{"formula": "3R-WS2", "sg": "R3m", "case": "+1% uniaxial strain along [0001]", "xc": "r²SCAN+D3(BJ)", "average volume per atom [Å³/atom]": 18, "observed": "unstrained WS2 (R3m): volume = 17.74 Å³/atom (diffraction)"}
{"formula": "Cu2GaAlO4", "sg": "Pnnm", "case": "-4.5% biaxial strain in the (001) plane", "xc": "PBEsol", "average volume per atom [Å³/atom]": 10}
{"formula": "Y2InGaO6", "sg": "R3", "xc": "PET-MAD-S 1.6 (machine-learned potential)", "average volume per atom [Å³/atom]": 13}
{"formula": "SnGe", "sg": "F-43m", "case": "(110)-plane biaxial strain: -0.5%", "xc": "PBE", "average volume per atom [Å³/atom]": 30}